First-principles data

At the r2SCAN level, RbCl (P63/mmc) shows a cell volume per atom of 36.0 A^3/atom. In experiments on RbCl (Fm-3m), the volume is 35.60 Å³/atom (diffraction).
At the PBEsol level, AlOsMn (P4/nmm) (under uniaxial strain of +2% in the [100] direction) shows a cell volume per atom of 12.5 A^3/atom.
According to PET-MAD-S 1.6 (machine-learned potential), AgZnPt$_{2}$La (F222) has a cell volume per atom of 20.1 A^3/atom.
At the rigid-ion Morse (force field) level, germanium oxide (Pbca) shows a cell volume per atom of 9.7 A^3/atom. In the lab, GeO2 (P42/mnm) shows a volume of 9.21 Å³/atom (diffraction).
At the PBEsol level, cubic Hf3N4 (I-43d) (-3% uniaxial strain along [110]) shows a cell volume per atom of 10.4 A^3/atom. When unstrained Hf3N4 (I-43d) is measured, the volume is 10.75 Å³/atom (diffraction).
At the r2SCAN+SOC level, Sn$_{2}$Ag$_{2}$LaSr (P$\bar{3}$m1) shows a cell volume per atom of 27.7 A^3/atom.
According to r2SCAN+SOC, PtLaGe$_{3}$ (I4mm) (under uniaxial strain of +3% in the [001] direction) has a cell volume per atom of 20.5 A^3/atom.
At the PET-MAD-S 1.6 (machine-learned potential) level, CaZn2Sn (Fm-3m) shows a cell volume per atom of 21.2 A^3/atom.
According to MACE-MPA-0 (machine-learned potential), gold(II) sulfate (I$\bar{4}$) has a cell volume per atom of 14.8 A^3/atom. Experimentally, AuSO4 (Pbca) has a volume of 14.71 Å³/atom (diffraction).
At the PET-OMAD-S (machine-learned potential) level, KCsBrI (R3m) shows a cell volume per atom of 44.4 A^3/atom.
At the EAM (force field) level, NiCoZr$_{2}$ (P2$_{1}$/m) (at 12 gigapascals) (remark: doubtful: it relaxed to a cell whose proportions differ from the given one's by over 8%) shows a cell volume per atom of 14.8 A^3/atom.
According to OFR2, AlSc$_{3}$Mg$_{2}$O$_{8}$ (R$\bar{3}$m) has a cell volume per atom of 11.3 A^3/atom.
According to r2SCAN+SOC, Cs$_{2}$SeF$_{2}$Cl$_{4}$ (I4/mmm) (under uniaxial strain of +0.75% in the [110] direction) has a cell volume per atom of 29.2 A^3/atom.
At the r2SCAN+rVV10 level, Z-phase TaCrN (P4/nmm) (-1.5% biaxial strain in the (001) plane) shows a cell volume per atom of 10.8 A^3/atom.
According to HSE12+SOC, CuIrHf (Cmcm) has a cell volume per atom of 16.1 A^3/atom.
According to GFN1-xTB (tight binding), Ti$_{5}$NbC$_{6}$ (P$\bar{3}$m1) has a cell volume per atom of 9.3 A^3/atom.